DFT results

We ran PBEsol on Sr3AsBr3 (Pm-3m) and found that its lowest optical-branch frequency at the BZ center (negative for an imaginary mode) is 32.04 cm^-1, its average electronic part of the relative permittivity is 5.052, its direction-averaged n(0) is 2.248 and its refractive index difference ne − no is 0.000.
When ordered In0.25Ga0.75P0.75As0.25 (R3m) (-0.5% (0001) biaxial strain) is calculated with HSE06, the lowest optical-branch frequency at the BZ center (negative for an imaginary mode) is 47.79 cm^-1.
We ran PBEsol on InWO4 (Cmmm) (+3% biaxial strain parallel to (001), zero out-of-plane strain) and found that its lowest optical-branch frequency at the BZ center (negative for an imaginary mode) is 98.51 cm^-1.
When ordered Cd0.5Hg0.5Be2S3 (P3m1) is calculated with PET-OMat-S (machine-learned potential), the lowest optical-branch frequency at the BZ center (negative for an imaginary mode) is 15.59 cm^-1.
When Y6N3S2O (C2/m) (in the unit cell of Sc6N3S2O) is calculated with PBEsol, the lowest optical-branch frequency at the BZ center (negative for an imaginary mode) is 171.7 cm^-1.
When PtAu2 (C2/m) (+2.4% uniaxial strain along [100], other dimensions held) is calculated with PBEsol, the lowest optical-branch frequency at the BZ center (negative for an imaginary mode) is 72.50 cm^-1.
When GeSiCSn (Cc) is calculated with PBEsol, the lowest optical-branch frequency at the BZ center (negative for an imaginary mode) is 90.83 cm^-1.
We ran r2SCAN on HgBe4S5 (I-4m2) and found that its lowest optical-branch frequency at the BZ center (negative for an imaginary mode) is 27.78 cm^-1, its average electronic part of the relative permittivity is 5.658, its direction-averaged n(0) is 2.379 and its refractive index difference ne − no is 0.056.
When Ca2SbF (Pmmn) is calculated with r2SCAN, the lowest optical-branch frequency at the BZ center (negative for an imaginary mode) is 60.29 cm^-1, the orientation-averaged phonon thermal conductivity at 300 K is 2.620 W/mK and the mean κ_lat of the monoisotopic crystal at T = 300 K is 2.634 W/mK.
Experiment gives PdTe (P63/mmc) a resistivity of 61.7 μΩ cm (NiAs-type hexagonal, single crystal, 300 K, four-probe resistivity) and an electron–phonon coupling constant of 0.7 (polycrystal, by McMillan's formula, McMillan formula from Tc and a Debye temperature of 200 K). We ran r2SCAN on kotulskite (PdTe) (P63/mmc) and found that its lowest optical-branch frequency at the BZ center (negative for an imaginary mode) is 72.82 cm^-1, its phonon-limited basal-plane resistivity at 300 K is 34.89 micro-ohm cm, its c-axis resistivity due to electron-phonon scattering at 300 K is 22.50 micro-ohm cm, its electron-phonon interaction constant lambda is 0.935 and its electron mean free path λ (300 K) is 4.423 nm.
When MgCu2GeSe4 (I-42m) is calculated with r2SCAN, the lowest optical-branch frequency at the BZ center (negative for an imaginary mode) is 60.38 cm^-1.
When LiNa2AsSe4 (I-4) is calculated with PET-OMat-S (machine-learned potential), the lowest optical-branch frequency at the BZ center (negative for an imaginary mode) is 31.83 cm^-1.
When Ga2Co3Ge (Cmmm) (shear strain of +2.4% between the [100] and [001] directions) is calculated with r2SCAN, the lowest optical-branch frequency at the BZ center (negative for an imaginary mode) is 107.7 cm^-1.
When W5Ta (Cmmm) (under uniaxial strain of -1.2% in the [001] direction) is calculated with HSE06, the lowest optical-branch frequency at the BZ center (negative for an imaginary mode) is 155.4 cm^-1.
When BaSrIr2Ge6 (Amm2) is calculated with PBEsol, the lowest optical-branch frequency at the BZ center (negative for an imaginary mode) is 81.20 cm^-1.
We ran r2SCAN on LaBa3 (Cmmm) and found that its lowest optical-branch frequency at the BZ center (negative for an imaginary mode) is 21.40 cm^-1.
We ran HSE06 on RbCdP (P63/mmc) (on the lattice of KCdP) and found that its lowest optical-branch frequency at the BZ center (negative for an imaginary mode) is 55.20 cm^-1.
When Hg3SSe2 (I-4m2) (on the lattice of Cd3SSe2) is calculated with LDA, the lowest optical-branch frequency at the BZ center (negative for an imaginary mode) is 16.58 cm^-1.
When Hg5MgS3Se3 (P3m1) is calculated with PET-MAD-S 1.6+D3(BJ) (machine-learned potential), the lowest optical-branch frequency at the BZ center (negative for an imaginary mode) is 16.74 cm^-1.
When Cu4SSeTe2 (P3m1) (+1% biaxial strain in the (10-10) plane) is calculated with MACE-MPA-0 (machine-learned potential), the lowest optical-branch frequency at the BZ center (negative for an imaginary mode) is 33.05 cm^-1.
We ran r2SCAN on ordered PbHgS1.5Se0.5 (R-3m) and found that its lowest optical-branch frequency at the BZ center (negative for an imaginary mode) is -91.57 cm^-1.
We ran r2SCAN on NiFePt2Ca4N2 (I4/mmm) (-0.8% (001) biaxial strain) and found that its lowest optical-branch frequency at the BZ center (negative for an imaginary mode) is 34.50 cm^-1.
When Sn2Cu2Pt (P-6m2) is calculated with PET-MAD-S 1.6 (machine-learned potential), the lowest optical-branch frequency at the BZ center (negative for an imaginary mode) is 41.68 cm^-1.
We ran r2SCAN on ordered Mg0.6Zn0.4S (R-3m) and found that its lowest optical-branch frequency at the BZ center (negative for an imaginary mode) is 64.49 cm^-1.
When AgPdYCa (F-43m) is calculated with PBEsol, the lowest optical-branch frequency at the BZ center (negative for an imaginary mode) is 67.04 cm^-1, the electron-phonon interaction constant lambda is 0.304 and the electron mean free path λ (300 K) is 9.337 nm.
We ran optB88-vdW on AgZn3Ba4Ge4 (I-42m) and found that its lowest optical-branch frequency at the BZ center (negative for an imaginary mode) is 56.14 cm^-1.
We ran PBEsol on ScCaSe2 (P4/mmm) and found that its lowest optical-branch frequency at the BZ center (negative for an imaginary mode) is 87.70 cm^-1, its phonon-limited basal-plane resistivity at 300 K is 53.06 micro-ohm cm, its c-axis resistivity due to electron-phonon scattering at 300 K is 27.22 micro-ohm cm, its electron-phonon interaction constant lambda is 0.593 and its electron mean free path λ (300 K) is 4.904 nm.
When FrPtH2 (Cmcm) is calculated with HSEsol, the lowest optical-branch frequency at the BZ center (negative for an imaginary mode) is 12.10 cm^-1.
When WPtBaO6 (P312) is calculated with LDA, the lowest optical-branch frequency at the BZ center (negative for an imaginary mode) is 81.24 cm^-1, the average electronic part of the relative permittivity is 5.234 and the direction-averaged n(0) is 2.288.
When Al2Lu6O (Fm-3m) is calculated with PBEsol, the lowest optical-branch frequency at the BZ center (negative for an imaginary mode) is 41.55 cm^-1.
When gallium orthoniobate (Pnc2) is calculated with PET-MAD-S 1.6 (machine-learned potential), the lowest optical-branch frequency at the BZ center (negative for an imaginary mode) is 115.1 cm^-1, the orientation-averaged phonon thermal conductivity at 300 K is 4.909 W/mK and the mean κ_lat of the monoisotopic crystal at T = 300 K is 4.918 W/mK.
When AsSeBr (R3m) is calculated with PET-OMat-S+D3(BJ) (machine-learned potential), the lowest optical-branch frequency at the BZ center (negative for an imaginary mode) is 88.52 cm^-1, the orientation-averaged phonon thermal conductivity at 300 K is 3.077 W/mK, the 300 K lattice thermal conductivity (LTC) transverse to the c axis is 4.319 W/mK, the κL along the c axis at 300 K is 0.592 W/mK and the mean κ_lat of the monoisotopic crystal at T = 300 K is 3.092 W/mK.